DFT results

We ran DFT (LDA) on a sheet of PbGeSe2Te (two layers, parallel, Se over Pb) and found that its D(E) averaged from about 0.2 eV below to about 0.2 eV above EF is 0.677 states/eV per atom.
We ran DFT-PBEsol on ordered Ba0.5Sr0.5PtAl (space group #25) (m/n superlattice, m = 1, n = 1) and found that its D(E) averaged from about 0.4 eV below to about 0.4 eV above EF is 0.674 states/eV per atom.
We ran PET-OMat-S (machine-learned potential) on Ga3SbPAs (space group #25) (m/n superlattice, m = 1, n = 1) and found that its G_Hill is 35.70 GPa, its isotropic Young's modulus in the Voigt–Reuss–Hill (VRH) scheme is 88.57 GPa and its highest zone-center phonon frequency of the computed cell is 324.9 cm-1.
When HfZrCN (space group Pm) (2 + 2 superlattice) is calculated with DFT (r2SCAN), the atomic volume is 12.3 Å³/atom.
We ran PET-OMat-S (machine-learned potential) on ordered CsI0.5Br0.5 (space group #123) (m/n superlattice, m = 1, n = 1) and found that its G_Hill is 5.35 GPa, its isotropic Young's modulus in the Voigt–Reuss–Hill (VRH) scheme is 13.82 GPa, its ν (Hill average) is 0.291, its longitudinal acoustic velocity (polycrystalline average) is 2.088 km s⁻¹, its transverse elastic wave velocity in the polycrystal is 1.133 km s⁻¹ and its θD from the mean sound velocity is 104.2 K.
We ran Stillinger-Weber (force field) on Cd4S2TeSe (space group Pm) (2 + 2 superlattice) and found that its atomic volume is 27.7 Å³/atom.
We ran HSE06@PBE on a sheet of Ga2SeS and found that its calculated E_gap is 3.14 eV.
We ran DFT-PBEsol on ordered Hf2.5Ti2.5Nb (space group #6) (m/n superlattice, m = 1, n = 1) and found that its D(E) averaged from about 0.4 eV below to about 0.4 eV above EF is 1.385 states/eV per atom.
We ran DFT-PBE on Ni3Mo (space group #59) and found that its enthalpy of formation is -0.10 eV atom⁻¹.
We ran PET-OMAD-S (machine-learned potential) on rock-salt magnesium sulfide and found that its atomic volume is 17.4 Å³/atom. In the lab, it shows a volume of 17.61 Å³/atom (diffraction).
We ran DFT (r2SCAN) on Ga4PAsBiSb (space group #8) (m/n superlattice, m = 1, n = 1) and found that its mass per unit volume is 5.762 g/cm³, its average distance from each atom to its closest neighbor is 2.475 Å, its cell length a is 13.89 Å, its b is 4.169 Å, its unit-cell parameter c is 7.231 Å and its conventional-cell β is 99.97 deg.
We ran RPBE on ordered CsSnI0.5Br0.5Cl2 (space group #123) (m/n superlattice, m = 1, n = 1) (remark: doubtful: it includes the strain energy of another functional's geometry) and found that its enthalpy of formation is -1.57 eV atom⁻¹.
When ordered Cd0.75Hg0.25Se0.25S0.25Te0.5 (space group #156) (m/n superlattice, m = 1, n = 1) is calculated with DFT-PBEsol, the atomic volume is 30.4 Å³/atom.
We ran DFT (r2SCAN) on Nb2CN (space group #187) (m/n superlattice, m = 4, n = 4) and found that its mass per unit volume is 7.851 g/cm³, its average distance from each atom to its closest neighbor is 2.229 Å, its cell length a is 3.005 Å, its unit-cell parameter c is 22.92 Å, its average bond length from N to its 6 closest atoms is 2.251 Å and its average bond length from C to its 6 closest atoms is 2.249 Å.
When In2Al4As4BiP (space group P3m1) (1 + 1 superlattice) is calculated with PET-OMat-S (machine-learned potential), the enthalpy of formation is -0.28 eV atom⁻¹.
We ran DFT-PBEsol on AgAuNi2Pd2Sn2 (space group P3m1) (2 + 2 superlattice) and found that its enthalpy of formation is -0.02 eV atom⁻¹.
When SnZrS2SeTe (space group #156) (m/n superlattice, m = 2, n = 2) is calculated with optB88-vdW, the D(E) averaged from about 0.4 eV below to about 0.4 eV above EF is 0.224 states/eV per atom.
When ordered Al0.5In0.5GaNAs (space group #25) (m/n superlattice, m = 1, n = 1) is calculated with DFT-PBEsol, the enthalpy of formation is -0.19 eV atom⁻¹.
When NiIrRu2 (space group #139) is calculated with DFT-PBE, the D(E) averaged from about 0.4 eV below to about 0.4 eV above EF is 1.360 states/eV per atom.
We ran r2SCAN+D3(BJ) on a 2D slab of gallium selenide (bilayer, 180° twist, Se above a hollow site) and found that its adhesion energy between the two layers is 0.251 J/m2.
We ran DFT-PBE on ordered NiSi0.75Ge0.25 (space group #6) and found that its atomic volume is 12.6 Å³/atom.
When a 2D slab of platinum diselenide (untwisted bilayer, Se over a subsurface Se site of the other layer) is calculated with WC, the E_vac − E_CBM is 4.60 eV.
We ran rev-vdW-DF2 on ordered Sn0.5Ge0.5Se0.5Te0.5 (space group #26) and found that its calculated E_gap is 0.49 eV.
When PtPdAs4 (space group #5) (m/n superlattice, m = 2, n = 2) is calculated with DFT-PBE (remark: doubtful: it includes the strain energy of another functional's geometry), the enthalpy of formation is -0.30 eV atom⁻¹.